Calculated properties

trigonal ZnHgSe₂ (space group P3m1), +1.6% (101̄0) biaxial strain by MACE-MPA-0 (machine-learned potential) → energy relative to the unstrained cell 3.228 meV/atom, mean in-plane stress, positive in tension 1.188 GPa
orthorhombic TaAlO₄ (space group Cmc2₁), uniaxial strain ε = -1.5% along [001] by PET-OMat-S (machine-learned potential) → volume 12.1 Å³/atom; vs experiment: unstrained TaAlO4 (C2/m): volume 11.73 Å³/atom (diffraction)